Simulation summary

Cd2ZnSe3 (P3m1), (11-20) surface, 6.3 Å film
functional: HISS
calculated band-gap energy: 2.8 eV
expt.: bulk Cd2ZnSe3 (alloy, P63mc): band gap 1.99 eV (295 K, photoluminescence)

PdPt3Te3Se5 (R3)
functional: HSE06
calculated band-gap energy: 0.0 eV

ordered K0.5Li0.5Br (Cmcm, no. 63), neutral lithium vacancy defect, cell size N_atoms = 32
functional: HSE06
calculated widest band gap in the vicinity of the Fermi level: 5.170 eV
net spin magnetic moment per cell: 1 μB
largest single-site spin moment (m_max): 0.181 μB

BaLaNO (Pmc21, no. 26), neutral interstitial nitrogen, cell size N_atoms = 32
functional: PBEsol
net spin magnetic moment per cell: 1 μB
largest single-site spin moment (m_max): 0.164 μB

PdTe (R3m, no. 160), (11-20)-oriented surface, 22.1 Å thick film
functional: vdW-DF-cx
work function: 4.8 eV

Na3CoO2 (P42/mnm, no. 136), (100)-oriented surface, 9.3 Å thick film
functional: HSE06
largest single-site spin moment (m_max): 1.873 μB

ordered Cd0.25Zn0.75O (I-42m, no. 121), (100)-oriented surface, 9.4 Å thick film
functional: PBEsol
ionization potential: 6.4 eV

ordered Ge1.5Si3.5C (P3m1, no. 156)
functional: GFN1-xTB (tight binding)
average DOS within approximately ±0.4 eV of the Fermi level: 0.145 states/eV per atom

HfTe5 (Cmcm), W substituting for Hf, 1 in 6
functional: r²SCAN
remark: doubtful: the moment doesn't fit the electron count, so bands are partly filled on this k-mesh
net spin magnetic moment per cell: 1.25 μB
largest single-site spin moment (m_max): 0.835 μB

CaRuNiGa2 (I-4m2, no. 119), (100)-oriented surface, 6.2 Å thick film
functional: vdW-DF2
average DOS within approximately ±0.2 eV of the Fermi level: 0.573 states/eV per atom

Y3Sc2InN6 (Pmm2, no. 25)
functional: SevenNet-l3i5 (machine-learned potential)
E_form: -1.4 eV atom⁻¹

Sc6Rh5Ge (Immm, no. 71), neutral germanium-on-rhodium antisite defect (site 3 of 3), 24-atom host supercell, chemical potentials taken from the elemental phases
functional: r2SCAN+D3(BJ)
defect formation enthalpy ΔHf: 0.8 eV

CaIrGaAl (C2/m, no. 12)
functional: r²SCAN
E_form: -0.7 eV atom⁻¹

LaAu4Ag2 (I4/mmm)
functional: LDA
average DOS within approximately ±0.4 eV of the Fermi level: 0.478 states/eV per atom

Ba2Nb5O9 (P4/mmm), Ag substituting for Nb (5-fold site), 1 in 10
functional: PET-OMAD-S (machine-learned potential)
energy of substitution: 3.9 eV

TiW6 (R-3m, no. 166)
functional: optB88-vdW
average DOS within approximately ±0.4 eV of the Fermi level: 0.470 states/eV per atom

Hf3Pd12Ag (P4/mmm, no. 123)
functional: r²SCAN
average DOS within approximately ±0.4 eV of the Fermi level: 0.440 states/eV per atom

K2HTiF7 (P21/m, no. 11), vanadium on the titanium site, 1 out of 4
functional: BEEF-vdW
net spin magnetic moment per cell: 1 μB
largest single-site spin moment (m_max): 0.936 μB

Ga4Al2PAs5 (R3, no. 146)
functional: evGW0@r2SCAN
calculated widest band gap in the vicinity of the Fermi level: 1.762 eV
calculated electronic gap between occupied and empty levels: 1.762 eV

Ti3Ir2Ge3 (P-62m, no. 189), silicon on the germanium site, 1 out of 9
functional: PBEsol
energy of substitution: -0.2 eV

MgIrGe (P-62m, no. 189), gallium on the germanium site (next to 3 Ir and 6 Mg), 1 out of 9
functional: r²SCAN
energy of substitution: 0.1 eV

Cu2Al (I41/amd, no. 141), (001)-oriented surface, 5.6 Å thick film
functional: r²SCAN
average DOS within approximately ±0.2 eV of the Fermi level: 0.398 states/eV per atom

Ba4PI5 (C2/m, no. 12), (100)-oriented surface, 10.1 Å thick film
functional: r²SCAN
calculated band-gap energy: 2.1 eV

KLiZnTe2 (I-4m2), (100) surface, 17.3 Å film
functional: vdW-DF3-opt2
CBM depth below vacuum: 3.4 eV